Computed values

Ni8Zr5Ti3 [I4/mmm] / PBEsol / volume: 14.8 Å³ per atom
tetragonal PdCu₂Au₄ [#123] / PBEsol / volume: 15.9 Å³ per atom
La2Ni3Si2 [C2/m] / r2SCAN / volume: 17.8 Å³ per atom [measured: La2Ni3Si2 (P21/c): volume = 18.65 Å³/atom (293 K, diffraction)]
InGa2Al2As5 [Cm] / r2SCAN / volume: 19.5 Å³ per atom
tetragonal MoGeSi [#123] / PBEsol / volume: 14.1 Å³ per atom
monoclinic HgZn₃SSe₃ [#8] / HSE06 / volume: 23.7 Å³ per atom
tetragonal Ti₄Co₅Ag [#123] / PBEsol / volume: 12.7 Å³ per atom
tetragonal SrPtZn [#129] / r2SCAN / volume: 22.8 Å³ per atom